Relaxed structures from a DFT study of interstitial Fe in LiNbO3 (R3c)

They can include metastable forms and reference structures, such as a clean host or a free molecule. Learned potentials proposed many of the starting structures, and made any amorphous part.

A periodic cell (FeLi16Nb16O48, atomic moments summing to 3.9 μB), relaxed in r2SCAN with forces of up to 0.20 eV/Å left:
81
Lattice="-5.1376 -8.8986 0 -10.2753 0 0 -5.1376 -2.9662 -9.2559" pbc="T T T"
Nb -17.963 -10.388 -8.849
Nb -12.885 -10.353 -8.564
Nb -15.4 -5.948 -8.605
Nb -10.32 -5.922 -8.537
O -14.543 -10.524 -7.653
O -9.33 -10.532 -7.669
O -12.124 -8.826 -7.673
O -14.442 -7.316 -7.669
O -12.008 -6.103 -7.684
O -6.872 -6.119 -7.693
O -9.633 -4.375 -7.662
O -11.897 -2.756 -7.662
O -6.73 -2.82 -7.691
O -17.388 -8.867 -7.648
O -9.418 -7.326 -7.603
O -14.785 -4.416 -7.609
Li -15.456 -8.889 -6.987
Li -12.871 -4.422 -6.989
Li -7.718 -4.434 -6.977
Fe -10.348 -8.99 -6.701
Li -17.984 -10.345 -6.312
Nb -7.647 -7.379 -6.32
Nb -10.312 -2.949 -6.251
Nb -5.137 -2.934 -6.319
Nb -12.912 -7.382 -6.232
O -16.224 -10.315 -5.363
O -8.658 -8.852 -5.354
O -13.866 -8.775 -5.361
O -16.31 -7.579 -5.351
O -8.422 -5.877 -5.355
O -13.574 -5.828 -5.364
O -11.305 -4.308 -5.374
O -8.651 -3.118 -5.363
O -13.713 -3.007 -5.37
O -11.068 -10.322 -5.282
O -11.212 -7.517 -5.314
O -6.166 -4.272 -5.328
Li -10.289 -5.896 -4.645
Li -5.154 -5.891 -4.635
Li -7.767 -1.478 -4.614
Li -2.604 -1.462 -4.205
Nb -7.7 -4.476 -4.021
Nb -15.447 -8.882 -3.919
Nb -10.287 -8.889 -3.946
Nb -12.875 -4.407 -3.94
O -14.755 -7.345 -3.055
O -11.887 -5.76 -3.059
O -9.413 -4.582 -3.053
O -4.282 -4.598 -3.078
O -9.321 -1.354 -3.073
O -6.828 -9.074 -2.998
O -11.977 -9.04 -3.017
O -9.596 -7.332 -3.041
O -6.728 -5.819 -3.049
O -12.204 -2.885 -2.998
O -7.085 -2.919 -3
O -4.16 -1.343 -2.979
Li -12.863 -7.382 -2.482
Li -7.73 -7.423 -2.324
Li -5.167 -2.959 -2.335
Li -10.297 -2.937 -2.324
Nb -10.215 -5.859 -1.708
Nb -7.673 -1.502 -1.692
Nb -5.206 -5.903 -1.639
Nb -2.617 -1.482 -1.534
O -13.593 -8.827 -0.771
O -11.236 -7.254 -0.757
O -13.755 -6.046 -0.791
O -8.425 -8.814 -0.696
O -6.133 -7.275 -0.726
O -8.587 -6.078 -0.73
O -10.975 -4.379 -0.727
O -5.853 -4.363 -0.741
O -3.581 -2.861 -0.664
O -8.745 -2.778 -0.688
O -11.208 -1.631 -0.694
O -6.054 -1.646 -0.708
Li -10.293 -8.876 0.001
Li -5.167 -8.9 -0.021
Li -12.822 -4.446 -0.028
Li -7.727 -4.4 -0.013

A periodic cell (FeLi38Nb38O114, atomic moments summing to 3.9 μB), relaxed in r2SCAN with forces of up to 0.11 eV/Å left:
191
Lattice="7.7065 10.3818 4.6279 12.8441 -1.4831 -4.6279 -5.1376 11.8649 -4.6279" pbc="T T T"
O 8.4 8.962 -7.683
O 6.141 10.501 -7.683
O 8.606 11.698 -7.679
Li 5.157 8.903 -6.945
Li 10.275 8.905 -6.941
Li 7.707 13.351 -6.932
Nb 10.268 5.922 -6.252
Nb 7.723 10.398 -6.258
Nb 2.581 10.409 -6.243
Nb 10.268 14.832 -6.249
O 12.143 3.013 -5.35
O 9.291 4.56 -5.366
O 6.838 5.749 -5.368
O 11.935 5.767 -5.357
O 4.466 7.473 -5.371
O 9.588 7.473 -5.374
O 1.578 9.033 -5.381
O 6.73 9.018 -5.373
O 11.84 9.034 -5.379
O -0.893 10.208 -5.38
O 4.262 10.224 -5.377
O 9.386 10.205 -5.365
O 1.881 11.935 -5.365
O 7.028 11.927 -5.372
O 12.141 11.935 -5.378
O 4.146 13.475 -5.362
O 9.289 13.476 -5.364
O 6.819 14.652 -5.362
O 11.952 14.666 -5.387
O 9.61 16.365 -5.319
O 11.86 17.926 -5.311
Li 2.572 7.408 -4.835
Li 12.795 7.434 -4.686
Li 10.264 2.957 -4.616
Li 7.719 7.403 -4.632
Li -0.003 11.878 -4.633
Li 5.143 11.877 -4.624
Li 10.27 11.865 -4.625
Li 7.714 16.319 -4.632
Li 12.852 16.31 -4.637
Nb 12.825 4.385 -3.99
Nb -0.036 8.936 -3.969
Nb 5.185 8.904 -3.975
Nb 10.296 0.009 -3.937
Nb 7.706 4.419 -3.942
Nb 10.28 8.876 -3.943
Nb 7.702 13.348 -3.923
Nb 12.839 13.345 -3.937
Nb -2.563 13.368 -3.94
Nb 2.575 13.357 -3.932
Nb 15.415 17.803 -3.929
Nb 10.28 17.794 -3.845
O 8.607 -0.181 -3.06
O 3.574 3.044 -3.062
O 8.707 3.076 -3.051
O 6.03 4.26 -3.051
O 8.382 5.977 -3.058
O 0.943 7.509 -3.115
O 6.119 7.532 -3.053
O 11.28 7.517 -3.068
O -1.685 8.728 -3.061
O 8.597 8.71 -3.063
O 3.458 8.774 -3.106
O 0.675 10.442 -3.058
O 5.828 10.45 -3.057
O 10.957 10.417 -3.053
O -1.58 11.996 -3.059
O 8.695 11.973 -3.065
O 13.819 11.989 -3.055
O 0.89 13.174 -3.057
O 11.159 13.163 -3.058
O 16.296 13.168 -3.06
O -1.878 14.917 -3.07
O 13.518 14.888 -3.052
O 6.127 16.423 -3.056
O 16.402 16.427 -3.056
O 3.46 17.615 -3.056
O 5.831 1.529 -3.045
O 10.967 1.543 -3.045
O 13.837 3.078 -3.048
O 11.166 4.28 -3.04
O 3.254 5.92 -3.043
O 13.626 5.967 -3.038
O 13.72 8.714 -3.045
O 16.073 10.429 -3.036
O 3.557 11.989 -3.047
O 6.03 13.168 -3.047
O 3.249 14.896 -3.05
O 8.387 14.886 -3.047
O 0.977 16.444 -3.048
O 11.256 16.414 -3.012
O 8.589 17.629 -3.022
O 13.743 17.622 -3.048
O 10.983 19.335 -3.016
Li 7.716 1.483 -2.313
Li -0.003 5.905 -2.334
Li 5.147 5.915 -2.324
Li 10.277 5.925 -2.318
Li 2.551 10.394 -2.333
Li 7.706 10.375 -2.313
Li 12.845 10.374 -2.307
Li 0 14.841 -2.317
Li 5.131 14.822 -2.308
Li 10.27 14.811 -2.316
Li 15.412 14.816 -2.313
Li 7.701 19.289 -2.32
Li 15.434 5.91 -1.853
Nb 2.584 7.397 -1.926
Nb 0.011 2.96 -1.654
Nb 5.137 2.97 -1.617
Nb 10.285 2.978 -1.617
Nb 7.724 7.407 -1.634
Nb 12.853 7.405 -1.619
Nb 17.986 7.423 -1.601
Nb 5.133 11.849 -1.615
Nb 10.283 11.832 -1.643
Nb 15.426 11.822 -1.639
Nb -0.01 11.887 -1.63
Nb 2.568 16.316 -1.614
Nb 7.688 16.303 -1.604
Nb 12.872 16.297 -1.615
Nb 5.117 20.766 -1.63
O 1.823 8.985 -0.795
O 9.564 13.37 -0.751
O 7.002 17.855 -0.751
O 1.887 0.057 -0.736
O 4.144 1.602 -0.737
O 1.678 2.783 -0.748
O 6.812 2.793 -0.736
O 4.447 4.506 -0.733
O 9.585 4.51 -0.735
O 11.851 6.044 -0.748
O 1.56 6.094 -0.725
O 6.708 6.052 -0.74
O 9.386 7.234 -0.746
O 14.515 7.223 -0.695
O 4.227 7.263 -0.734
O 7.028 8.941 -0.75
O 12.165 8.934 -0.735
O 17.291 8.953 -0.737
O 4.145 10.486 -0.727
O 9.273 10.483 -0.74
O 14.409 10.493 -0.738
O 19.549 10.495 -0.741
O 1.666 11.714 -0.738
O 6.809 11.674 -0.733
O 11.944 11.673 -0.737
O 17.092 11.684 -0.734
O 4.451 13.395 -0.737
O 14.744 13.392 -0.744
O 6.706 14.936 -0.734
O 1.572 14.953 -0.742
O 11.866 14.951 -0.723
O 4.244 16.131 -0.738
O 9.374 16.12 -0.748
O 1.886 17.858 -0.738
O 4.151 19.395 -0.741
O 1.688 20.585 -0.734
Li 2.562 4.455 -0.058
Li 0.001 0.006 0
Li 7.707 4.449 0.005
Li 5.182 8.919 -0.027
Li 10.28 8.891 0
Li 15.414 8.902 -0.012
Li 2.57 13.347 0.013
Li 7.689 13.33 0.006
Li 12.864 13.329 -0.006
Li 5.128 17.789 0.002
Fe 2.529 7.58 0.497
Nb 2.515 10.363 0.634
Nb 10.269 14.73 0.633
Nb 10.279 5.924 0.696
Nb 5.167 5.955 0.676
Nb 7.708 10.367 0.688
Nb 12.85 10.379 0.701
Nb 5.127 14.82 0.7
O 3.41 5.866 1.556
O 5.837 7.466 1.589
O 10.959 7.467 1.569
O 3.563 8.962 1.607
O 8.698 9 1.576
O 13.844 9.018 1.576
O 6.026 10.185 1.569
O 11.165 10.195 1.571
O 8.392 11.895 1.582
O 6.12 13.455 1.572
O 8.584 14.635 1.59
O 5.82 16.365 1.576
Li 7.712 7.406 2.327
Li 10.281 11.847 2.318
Li 5.121 11.85 2.308

A periodic cell (FeLi38Nb38O114, atomic moments summing to 3.9 μB), relaxed in r2SCAN:
191
Lattice="7.7065 10.3818 4.6279 12.8441 -1.4831 -4.6279 -5.1376 11.8649 -4.6279" pbc="T T T"
Li 7.688 10.391 -8.854
O 8.375 8.96 -7.643
O 6.144 10.528 -7.619
O 8.612 11.677 -7.639
Li 5.135 8.921 -6.941
Li 10.266 8.894 -6.936
Li 7.727 13.348 -6.926
Nb 10.274 5.935 -6.244
Nb 2.567 10.395 -6.231
Nb 7.695 10.386 -6.173
Nb 10.276 14.841 -6.238
O 12.16 3.006 -5.356
O 9.277 4.578 -5.367
O 11.95 5.748 -5.371
O 6.811 5.764 -5.367
O 4.448 7.478 -5.366
O 9.596 7.479 -5.366
O 1.566 9.026 -5.363
O 11.858 9.014 -5.364
O -0.908 10.217 -5.36
O 4.241 10.201 -5.353
O 12.164 11.924 -5.363
O 4.144 13.481 -5.35
O 9.278 13.475 -5.363
O 11.956 14.658 -5.371
O 9.591 16.372 -5.364
O 11.841 17.928 -5.366
O 6.719 9.005 -5.331
O 9.394 10.212 -5.343
O 1.875 11.927 -5.346
O 7.015 11.932 -5.326
O 6.821 14.676 -5.34
Li 10.3 2.996 -4.614
Li 2.557 7.426 -4.631
Li 7.715 7.403 -4.632
Li 12.835 7.39 -4.63
Li -0.004 11.86 -4.625
Li 5.127 11.871 -4.627
Li 10.28 11.877 -4.644
Li 7.726 16.333 -4.612
Li 12.831 16.339 -4.648
Nb 10.271 0.028 -3.905
Nb 7.693 4.414 -3.941
Nb 12.835 4.424 -3.939
Nb -0.006 8.905 -3.93
Nb 5.122 8.889 -3.919
Nb 10.289 8.89 -3.929
Nb -2.567 13.338 -3.922
Nb 2.558 13.37 -3.928
Nb 7.713 13.37 -3.913
Nb 12.872 13.361 -3.938
Nb 10.307 17.812 -3.937
Nb 15.406 17.814 -3.934
O 5.826 1.54 -3.053
O 3.549 3.078 -3.054
O 6.016 4.261 -3.054
O 3.245 5.985 -3.05
O 8.386 5.978 -3.06
O 13.523 5.983 -3.057
O 0.983 7.537 -3.052
O 6.116 7.524 -3.056
O 11.273 7.525 -3.052
O -1.684 8.724 -3.055
O 8.603 8.715 -3.058
O 13.74 8.726 -3.053
O 0.68 10.444 -3.051
O 5.813 10.441 -3.06
O 10.971 10.44 -3.056
O 16.12 10.438 -3.092
O -1.58 11.97 -3.055
O 3.554 11.99 -3.053
O 8.711 11.995 -3.055
O 6.029 13.185 -3.054
O 11.178 13.2 -3.061
O 16.299 13.168 -3.064
O 13.541 14.902 -3.053
O 11.276 16.436 -3.052
O 16.395 16.456 -3.053
O 3.454 17.627 -3.05
O 8.607 17.616 -3.058
O 13.73 17.639 -3.057
O 8.604 -0.156 -3.005
O 10.992 1.56 -3.013
O 8.698 3.089 -3.038
O 13.84 3.08 -3.049
O 11.162 4.277 -3.047
O 3.445 8.721 -3.048
O 13.833 11.989 -3.046
O 0.887 13.178 -3.045
O -1.887 14.866 -3.041
O 3.252 14.9 -3.045
O 8.403 14.901 -3.034
O 0.99 16.422 -3.048
O 6.123 16.439 -3.04
O 10.96 19.347 -3.036
Li 7.708 10.384 -2.466
Li 7.704 1.491 -2.305
Li -0.01 5.936 -2.311
Li 5.136 5.919 -2.306
Li 10.277 5.92 -2.323
Li 15.423 5.922 -2.315
Li 2.555 10.379 -2.335
Li 12.855 10.375 -2.311
Li -0.003 14.832 -2.306
Li 5.136 14.838 -2.308
Li 15.419 14.836 -2.308
Li 10.281 14.856 -2.325
Li 7.715 19.281 -2.327
Nb 0.067 2.973 -1.66
Nb 7.721 7.37 -1.656
Nb 17.976 7.451 -1.661
Nb 10.334 11.899 -1.664
Nb 5.122 2.956 -1.614
Nb 10.293 2.961 -1.608
Nb 2.57 7.392 -1.624
Nb 12.852 7.399 -1.619
Nb -0.004 11.866 -1.615
Nb 5.102 11.88 -1.643
Nb 15.423 11.854 -1.632
Nb 2.566 16.34 -1.614
Nb 7.712 16.335 -1.616
Nb 12.851 16.326 -1.62
Nb 5.132 20.753 -1.636
O 6.989 8.934 -0.779
O 6.825 11.735 -0.785
O 11.997 11.689 -0.758
O 4.446 13.425 -0.755
O 1.791 0.047 -0.74
O 4.128 1.581 -0.747
O 1.692 2.798 -0.721
O 6.804 2.788 -0.733
O 4.441 4.487 -0.737
O 9.593 4.518 -0.737
O 1.573 6.044 -0.743
O 6.694 6.037 -0.741
O 11.851 6.056 -0.726
O 4.239 7.231 -0.736
O 9.376 7.246 -0.734
O 14.522 7.24 -0.737
O 1.882 8.953 -0.742
O 12.177 8.953 -0.743
O 17.235 8.956 -0.655
O 19.61 10.417 -0.736
O 4.162 10.502 -0.74
O 9.362 10.5 -0.747
O 14.452 10.492 -0.741
O 1.683 11.683 -0.749
O 17.114 11.752 -0.673
O 9.596 13.406 -0.738
O 14.731 13.419 -0.743
O 1.582 14.959 -0.739
O 6.716 14.965 -0.726
O 11.85 14.959 -0.736
O 9.381 16.145 -0.73
O 4.234 16.155 -0.729
O 1.873 17.886 -0.745
O 7.014 17.869 -0.743
O 4.139 19.405 -0.738
O 1.701 20.695 -0.735
Li 2.577 4.457 0.028
Li 7.702 4.451 -0.008
Li 5.129 8.885 -0.007
Li 10.315 8.88 0.007
Li 15.386 8.893 0.047
Li 12.861 13.347 -0.007
Li 2.571 13.352 -0.013
Li 7.718 13.369 -0.028
Li 5.135 17.811 0.008
Nb 7.74 10.374 0.431
Nb 5.148 5.927 0.701
Nb 10.269 5.918 0.69
Nb 2.544 10.348 0.659
Nb 12.85 10.384 0.69
Nb 5.136 14.839 0.692
Nb 10.286 14.822 0.672
O 3.456 5.739 1.565
O 5.825 7.446 1.605
O 10.939 7.483 1.568
O 3.575 9.002 1.551
O 13.846 9.022 1.572
O 8.679 9.092 1.604
O 6.096 10.196 1.6
O 11.181 10.21 1.578
O 8.321 11.883 1.626
O 6.049 13.429 1.616
O 8.579 14.638 1.56
O 5.819 16.374 1.577
Li 7.716 7.436 2.282
Li 10.266 11.849 2.278
Fe 5.053 11.786 2.51
Li 7.733 10.384 2.935

A periodic cell (FeLi16Nb16O48, charge -1, atomic moments summing to 1.1 μB), relaxed in r2SCAN with forces of up to 0.30 eV/Å left:
81
Lattice="-5.1376 -8.8986 0 -10.2753 0 0 -5.1376 -2.9662 -9.2559" pbc="T T T"
Nb -17.978 -10.4 -8.847
Nb -15.428 -5.94 -8.562
Nb -10.358 -5.862 -8.598
Nb -12.865 -10.33 -8.54
O -17.394 -8.882 -7.65
O -14.435 -7.308 -7.668
O -9.415 -7.283 -7.68
O -12.026 -6.091 -7.703
O -6.837 -6.119 -7.666
O -9.619 -4.359 -7.69
O -11.891 -2.771 -7.668
O -6.717 -2.822 -7.691
O -14.526 -10.504 -7.646
O -9.312 -10.511 -7.637
O -12.09 -8.826 -7.639
O -14.77 -4.391 -7.637
Li -15.484 -8.842 -6.979
Li -7.699 -4.457 -6.977
Li -12.89 -4.43 -6.973
Fe -10.182 -8.864 -6.624
Li -17.951 -10.384 -6.299
Nb -7.797 -7.442 -6.348
Nb -10.303 -2.958 -6.258
Nb -5.146 -2.912 -6.298
Nb -12.865 -7.393 -6.244
O -16.21 -10.343 -5.364
O -13.85 -8.758 -5.363
O -8.448 -5.879 -5.357
O -13.556 -5.822 -5.373
O -11.29 -4.313 -5.37
O -8.637 -3.126 -5.373
O -13.713 -3.026 -5.366
O -11.075 -10.304 -5.304
O -8.586 -8.988 -5.254
O -16.339 -7.631 -5.35
O -11.185 -7.471 -5.277
O -6.153 -4.285 -5.334
Li -15.444 -5.93 -4.719
Li -12.916 -10.366 -4.619
Li -10.289 -5.872 -4.6
Li -2.615 -1.495 -4.186
Nb -15.489 -8.824 -3.97
Nb -7.702 -4.501 -4.032
Nb -10.276 -8.885 -3.925
Nb -12.884 -4.426 -3.943
O -14.754 -7.33 -3.06
O -11.88 -5.766 -3.051
O -4.286 -4.595 -3.073
O -9.321 -1.34 -3.101
O -6.822 -9.09 -2.978
O -11.981 -9.048 -3.023
O -9.573 -7.333 -3.023
O -6.737 -5.831 -3.049
O -9.408 -4.583 -3.045
O -12.206 -2.9 -3.003
O -7.087 -2.919 -3.031
O -4.17 -1.364 -2.942
Li -12.859 -7.394 -2.489
Li -7.724 -7.432 -2.3
Li -5.19 -2.951 -2.349
Li -10.307 -2.925 -2.325
Nb -10.215 -5.858 -1.69
Nb -7.746 -1.509 -1.736
Nb -5.203 -5.899 -1.643
Nb -2.624 -1.474 -1.534
O -13.606 -8.826 -0.785
O -13.757 -6.042 -0.787
O -5.878 -4.362 -0.764
O -8.415 -8.808 -0.684
O -11.226 -7.252 -0.746
O -6.127 -7.276 -0.723
O -8.573 -6.072 -0.714
O -10.978 -4.386 -0.715
O -3.588 -2.867 -0.678
O -8.757 -2.796 -0.719
O -11.21 -1.648 -0.688
O -6.085 -1.638 -0.735
Li -10.293 -8.864 -0.021
Li -12.836 -4.433 -0.015
Li -7.753 -4.38 -0.019
Li -0.04 -0.023 -0.012

A periodic cell (FeLi16Nb16O48, charge +1, atomic moments summing to 3 μB), relaxed in r2SCAN with forces of up to 0.21 eV/Å left:
81
Lattice="-5.1376 -8.8986 0 -10.2753 0 0 -5.1376 -2.9662 -9.2559" pbc="T T T"
Li -12.824 -7.404 -9.248
Nb -17.93 -10.366 -8.582
Nb -12.874 -10.337 -8.574
Nb -15.442 -6.023 -8.609
Nb -10.269 -5.935 -8.452
O -14.534 -10.562 -7.672
O -9.384 -10.528 -7.74
O -17.29 -8.834 -7.666
O -12.165 -8.848 -7.659
O -14.414 -7.318 -7.672
O -6.804 -6.13 -7.663
O -14.678 -4.452 -7.72
O -6.763 -2.881 -7.734
O -11.859 -2.833 -7.658
O -9.296 -7.316 -7.613
O -11.966 -6.107 -7.635
O -9.581 -4.387 -7.617
Li -10.284 -8.906 -6.965
Li -7.71 -4.474 -6.955
Li -15.405 -8.904 -6.912
Li -12.823 -4.457 -6.936
Nb -5.127 -3.013 -6.553
Nb -12.869 -7.4 -6.221
Nb -7.699 -7.446 -6.219
Nb -10.272 -2.942 -6.224
O -10.993 -10.314 -5.428
O -13.853 -8.774 -5.352
O -8.393 -5.88 -5.354
O -11.286 -4.313 -5.35
O -6.146 -4.316 -5.371
O -13.762 -3.121 -5.355
O -16.092 -10.305 -5.348
O -8.68 -8.803 -5.335
O -16.308 -7.594 -5.332
O -11.185 -7.572 -5.343
O -13.552 -5.869 -5.339
O -8.612 -3.121 -5.323
Li -12.891 -10.354 -4.677
Li -10.285 -5.939 -4.667
Li -5.149 -5.934 -4.659
Li -17.929 -10.369 -4.638
Fe -5.183 -2.804 -4.129
Nb -10.332 -8.923 -3.99
Nb -7.719 -4.495 -3.964
Nb -15.403 -8.893 -3.901
Nb -12.819 -4.426 -3.941
O -9.386 -4.625 -3.053
O -4.31 -4.507 -3.066
O -11.966 -9.093 -3.047
O -6.805 -9.089 -3.027
O -9.609 -7.367 -3.022
O -14.727 -7.334 -3.041
O -11.887 -5.803 -3.031
O -6.728 -5.811 -3.035
O -12.155 -2.915 -3.028
O -6.915 -2.935 -3.038
O -9.267 -1.368 -3.038
O -4.147 -1.43 -3.008
Li -12.852 -7.423 -2.337
Li -7.712 -7.443 -2.335
Li -10.266 -2.97 -2.33
Li -5.113 -2.988 -1.837
Nb -10.25 -5.982 -1.676
Nb -5.139 -5.922 -1.61
Nb -7.699 -1.49 -1.596
Nb -2.578 -1.479 -1.59
O -13.733 -6.096 -0.75
O -8.682 -2.875 -0.763
O -13.515 -8.851 -0.736
O -8.402 -8.832 -0.746
O -11.274 -7.299 -0.733
O -6.131 -7.276 -0.737
O -8.597 -6.106 -0.724
O -10.948 -4.411 -0.741
O -5.799 -4.393 -0.672
O -3.56 -2.836 -0.658
O -11.163 -1.679 -0.733
O -6.033 -1.681 -0.675
Li -15.415 -8.904 -0.208
Li -12.845 -4.454 -0.025
Li -5.127 -0.015 -0.003

A periodic cell (FeLi38Nb38O114, charge +2, atomic moments summing to 3.9 μB), relaxed in r2SCAN:
191
Lattice="7.7065 10.3818 4.6279 12.8441 -1.4831 -4.6279 -5.1376 11.8649 -4.6279" pbc="T T T"
Li 7.719 10.377 -8.842
O 6.134 10.517 -7.654
O 8.372 8.956 -7.642
O 8.605 11.68 -7.648
Li 5.134 8.905 -6.942
Li 10.267 8.898 -6.941
Li 7.716 13.348 -6.936
Nb 10.273 5.945 -6.226
Nb 2.563 10.377 -6.233
Nb 7.707 10.386 -6.164
Nb 10.261 14.837 -6.23
O 12.151 3.012 -5.361
O 9.267 4.577 -5.372
O 11.95 5.747 -5.36
O 6.803 5.755 -5.362
O 4.444 7.478 -5.366
O 9.592 7.481 -5.355
O 1.562 9.025 -5.36
O 11.85 9.018 -5.361
O -0.907 10.226 -5.353
O 4.24 10.2 -5.365
O 1.888 11.926 -5.368
O 12.163 11.926 -5.367
O 4.14 13.479 -5.367
O 9.273 13.479 -5.359
O 6.81 14.662 -5.364
O 11.95 14.656 -5.364
O 9.594 16.383 -5.356
O 6.711 9.011 -5.34
O 9.39 10.218 -5.335
O 7.005 11.934 -5.341
O 11.873 17.909 -5.349
Li 10.265 2.986 -4.632
Li 2.556 7.423 -4.625
Li 7.704 7.416 -4.625
Li 12.831 7.41 -4.622
Li 0.007 11.87 -4.622
Li 5.122 11.87 -4.629
Li 10.277 11.878 -4.632
Li 7.701 16.32 -4.619
Li 12.842 16.305 -4.606
Nb 10.282 0.007 -3.913
Nb 7.697 4.448 -3.926
Nb 12.843 4.457 -3.915
Nb -0.006 8.897 -3.915
Nb 5.121 8.895 -3.915
Nb 10.288 8.898 -3.911
Nb -2.564 13.344 -3.916
Nb 2.555 13.363 -3.936
Nb 7.694 13.369 -3.913
Nb 12.851 13.364 -3.948
Nb 10.251 17.805 -3.907
Nb 15.415 17.802 -3.925
O 8.611 -0.177 -3.066
O 5.817 1.546 -3.05
O 10.971 1.543 -3.059
O 3.55 3.09 -3.052
O 8.699 3.086 -3.063
O 13.842 3.089 -3.051
O 11.165 4.273 -3.051
O 6.118 7.528 -3.053
O 8.602 8.717 -3.054
O 5.804 10.445 -3.059
O 10.974 10.447 -3.054
O 16.106 10.439 -3.084
O -1.585 11.975 -3.056
O 3.555 11.991 -3.056
O 8.7 12.003 -3.056
O 13.837 11.987 -3.053
O 0.885 13.167 -3.056
O 6.015 13.189 -3.054
O 11.165 13.18 -3.056
O 16.296 13.176 -3.052
O 13.524 14.893 -3.053
O 16.399 16.448 -3.053
O 3.451 17.623 -3.052
O 13.731 17.628 -3.061
O 10.962 19.35 -3.062
O 6.024 4.269 -3.044
O 3.241 5.984 -3.044
O 8.389 5.996 -3.05
O 13.531 5.993 -3.047
O 0.984 7.533 -3.044
O 11.278 7.532 -3.04
O -1.688 8.72 -3.048
O 3.442 8.714 -3.044
O 13.74 8.721 -3.044
O 0.677 10.44 -3.048
O -1.892 14.88 -3.044
O 3.237 14.898 -3.045
O 8.381 14.911 -3.041
O 0.983 16.443 -3.045
O 6.119 16.447 -3.039
O 11.26 16.443 -3.047
O 8.584 17.634 -3.036
Li 7.698 10.39 -2.419
Li 7.706 1.486 -2.345
Li -0.007 5.943 -2.313
Li 5.132 5.929 -2.312
Li 10.281 5.933 -2.31
Li 15.403 5.935 -2.308
Li 2.557 10.381 -2.327
Li 12.843 10.377 -2.312
Li -0.005 14.828 -2.312
Li 5.125 14.841 -2.318
Li 15.408 14.85 -2.305
Li 10.264 14.851 -2.319
Li 7.692 19.29 -2.306
Nb 10.31 11.905 -1.653
Nb 0.065 3.022 -1.631
Nb 5.128 2.956 -1.612
Nb 10.273 2.974 -1.61
Nb 17.985 7.342 -1.639
Nb 2.561 7.403 -1.616
Nb 7.709 7.391 -1.636
Nb 12.847 7.415 -1.601
Nb -0.004 11.862 -1.611
Nb 5.092 11.881 -1.64
Nb 15.368 11.885 -1.626
Nb 2.55 16.337 -1.623
Nb 7.692 16.323 -1.6
Nb 12.84 16.331 -1.615
Nb 5.146 20.764 -1.616
O 6.989 8.961 -0.783
O 17.314 8.982 -0.816
O 19.628 10.445 -0.772
O 9.306 10.484 -0.791
O 6.816 11.723 -0.791
O 17.094 11.701 -0.755
O 1.783 0.055 -0.746
O 4.122 1.591 -0.746
O 1.695 2.81 -0.731
O 6.8 2.794 -0.73
O 4.452 4.507 -0.728
O 9.588 4.518 -0.736
O 1.566 6.043 -0.743
O 6.709 6.055 -0.735
O 11.847 6.061 -0.722
O 4.236 7.236 -0.733
O 9.369 7.248 -0.73
O 14.535 7.233 -0.743
O 1.879 8.954 -0.729
O 12.171 8.963 -0.731
O 4.147 10.506 -0.741
O 14.43 10.506 -0.739
O 1.675 11.681 -0.739
O 11.955 11.696 -0.74
O 4.441 13.413 -0.74
O 9.586 13.4 -0.736
O 14.709 13.411 -0.735
O 1.576 14.964 -0.734
O 6.699 14.957 -0.723
O 11.837 14.955 -0.736
O 9.369 16.139 -0.726
O 4.231 16.15 -0.727
O 1.873 17.886 -0.75
O 7.01 17.872 -0.736
O 4.13 19.416 -0.744
O 1.707 20.692 -0.745
Li 2.575 4.463 0.025
Li 7.703 4.453 0.003
Li 5.121 8.904 -0.025
Li 10.292 8.893 0
Li 15.424 8.9 -0.014
Li 2.564 13.349 -0.019
Li 7.693 13.365 -0.022
Li 12.835 13.354 0.017
Li 5.133 17.822 0.004
Nb 7.736 10.395 0.478
Nb 5.124 5.924 0.687
Nb 10.267 5.93 0.7
Nb 2.544 10.352 0.673
Nb 12.841 10.379 0.706
Nb 10.291 14.834 0.68
Nb 5.108 14.878 0.68
O 3.464 5.763 1.581
O 5.833 7.491 1.572
O 10.924 7.496 1.581
O 3.586 9.027 1.57
O 13.834 9.025 1.579
O 8.651 9.102 1.595
O 6.092 10.248 1.585
O 11.16 10.212 1.579
O 8.345 11.877 1.585
O 6.073 13.444 1.593
O 8.576 14.631 1.562
O 5.817 16.374 1.583
Li 7.733 7.428 2.28
Li 10.278 11.86 2.284
Fe 5.123 11.885 2.382
Li 7.718 10.386 2.974
